First-principles data

| Formula | Space group | System | Theory | Result | experiment |
|---|---|---|---|---|---|
| MoSi2O7 | C2 | - | r2SCAN, of the electrons alone, at long wavelengths | RI 1.591; birefringence Δn 0.071 | - |
| rhombohedral La₃GaN | R3̄c, rhombohedral | - | DFT-r2SCAN | ρ_calc 6.40 g/cm3; energy above the convex hull of competing phases -35 meV per atom; E_coh 4.84 eV/atom; DOS(EF) 0.48 per eV per atom | - |
| orthorhombic PtGeS | Pca2₁, orthorhombic | - | DFT-r2SCAN | calculated Kane energy at the minimum direct band gap 0.86 eV | - |
| trigonal La₂GeI₂ | P3̄m1, trigonal | temperature: 300 | Boltzmann equation in PET-MAD, on a structure that the potential relaxed and DFT didn't | relative coherence contribution to the lattice thermal conductivity at 300 K (BTE, machine-learned potential) 1 %; fractional four-phonon scattering rate Γ4/Γ_tot of heat-carrying phonons at 300 K from the Boltzmann transport equation (BTE) using an ML interatomic potential 8 %; mean free path above which phonons carry half of the heat at 300 K (Boltzmann transport, machine-learned potential) 42.7 nm | - |
| LaOsN2 | P4/mmm | - | phonons alone in PBEsol, at 300 K | electron MFP at 300 K 11.2 nm | - |
| AgBiTe2 | R-3m | - | DFT-HSE06 | atomic volume 29.5 Å3/atom | AgBiTe2 (P-3m1): volume = 29.89 Å³/atom (diffraction) |
| rhombohedral HgTiO₃ | R3c, rhombohedral | - | DD-r2SCANH with spin-orbit coupling | calculated energy gap 2.89 eV | - |
| orthorhombic YNbCo₂Ge₄ | Immm, orthorhombic | - | r2SCAN, from the Fermi surface | mean intraband plasma frequency 2.58 eV | - |
| SrLaAlO4 | I4mm | - | DFT-r2SCAN | total magnetic moment per atom 0.00 μB/atom | - |
| cubic Ra₂BeF₆ | Fm3̄m, cubic | - | DFT-r2SCAN | static εr 11.7 | - |
| cubic Ba₂PdZrO₆ | Fm3̄m, cubic | - | DFT-r2SCAN | total magnetic moment per atom 0.00 μB/atom | - |
| monoclinic LiBrF₂ | C2/m, monoclinic | - | r2SCAN+rVV10 | ΔHf -1.79 eV/atom | - |
| monoclinic Zn₂GeSiAs₄ | C2, monoclinic | - | r2SCAN+rVV10 | total magnetic moment per atom 0.00 μB/atom | - |
| Nd2TiO2N2 | Cmce | no spin | DFT-r2SCAN | ΔHf -2.56 eV/atom | - |
| trigonal ScAlSe₂Br₂ | P3̄m1, trigonal | element: Se | r2SCAN, with a core hole | site-averaged selenium 3d5/2 XPS binding energy calculated with a core hole 53.43 eV; largest Se 3d5/2 core-level shift between any two sites 2.51 eV | - |
| NiHgIn4 | Cmmm | wavelength: 633, thickness: 10 | DFT-PBEsol | C*ab 1; flat-surface solar absorptance 29 %; luminous transmittance in daylight (10 nm film) 15 %; energy width of the hyperbolic regime 0.04 eV; absolute reflectance anisotropy between polarizations at 633 nm 5 points; volume-normalized absorption cross-section of a small spherical particle in water, averaged over λ = 400–700 nm 10.3 μm² per μm³ | - |
| trigonal CaSn₂Cl₆ | P3̄1m, trigonal | - | DFT-r2SCAN | ρ_calc 2.94 g/cm3; energy above the convex hull of competing phases 56 meV per atom; E_coh 3.44 eV/atom | - |
| tetragonal Na₄Li₂PbO₅ | I4mm, tetragonal | - | r2SCAN+rVV10 | ρ_calc 4.61 g/cm3; energy above the convex hull of competing phases 4 meV per atom; E_coh 3.71 eV/atom | - |
| monoclinic Ga₂Al₄O₉ | C2/c, monoclinic | - | DFT-r2SCAN | energy above the convex hull of competing phases 16 meV per atom | - |
| monoclinic Tl₂HfSe₃ | P2₁/m, monoclinic | - | r2SCAN, of the electrons alone | birefringence Δn 0.118; RI 3.051 | - |
| cubic Tm₄RhHg₃ | Im3̄m, cubic | - | DFT-r2SCAN | ρ_calc 12.62 g/cm3; energy above the convex hull of competing phases 45 meV per atom; DOS(EF) 0.51 per eV per atom | - |
| orthorhombic Ca₂SiC₂ | Ibam, orthorhombic | - | DFT-HSE06 | calculated direct gap Eg^dir 1.11 eV | - |
| tetragonal Li₂Th₃As₂O₄ | I4/mmm, tetragonal | - | DFT-HSE06 | calculated energy gap 1.48 eV | - |
| cubic TaNb | Pm3̄m, cubic | - | DFT-PBEsol | logarithmic average phonon frequency ω_log with spin-orbit coupling 13.4 meV; intrinsic London penetration depth including spin-orbit interaction 32 nm; intrinsic coherence length ξ0 (SOC included) 35 nm; Fermi-surface variation of the superconducting energy gap Δ, spin-orbit interaction included 22 %; electron–phonon coupling constant times mean square phonon energy, including spin–orbit coupling 274 meV² | - |
| cubic Cs₂LiAlF₆ | Fm3̄m, cubic | - | DFT-r2SCAN | ρ_calc 4.50 g/cm3; energy above the convex hull of competing phases 77 meV per atom; E_coh 4.56 eV/atom | - |
| rhombohedral WAsSe | R3̄m, rhombohedral | - | DFT-r2SCAN | static εr 15.8 | - |
| Ba2MnZnSb2F2 | P-4m2 | - | DFT-r2SCAN | atomic volume 24.4 Å3/atom | - |
| tetragonal HgPt₂S₃ | I4̄m2, tetragonal | - | DFT-HSE06 | total magnetic moment per atom 0.00 μB/atom | - |
| Sc2GeI2 | R-3m | - | DFT-HSE06 | calculated direct gap Eg^dir 1.18 eV | - |
| hexagonal Zr₅Si₃B | P6₃/mcm, hexagonal | - | a learned potential, quasi-harmonic to first order, on a structure that the potential relaxed and DFT didn't | direction-averaged linear CTE at 300 K (MLIP) 7.2 ×10⁻⁶ K⁻¹; linear thermal expansivity α averaged over 300–1000 K with a machine-learned force field 7.8 ×10⁻⁶ K⁻¹; average Grüneisen parameter at 300 K from a machine-learning potential 1.50; thermal pressure coefficient at 300 K from a machine-learning potential 3.15 MPa/K; lattice thermal expansion coefficient (1/a)(da/dT) at 300 K with an ML potential 5.4 ×10⁻⁶ K⁻¹; b-axis CTE at 300 K (ML potential) 5.4 ×10⁻⁶ K⁻¹ | - |
| Rb3CrN3 | C2/m | - | DFT-HSE06 | calculated direct gap Eg^dir 1.87 eV | - |
| orthorhombic Ti₂Be₂Ge | Cmmm, orthorhombic | - | DFT-r2SCAN | ΔHf -0.39 eV/atom | - |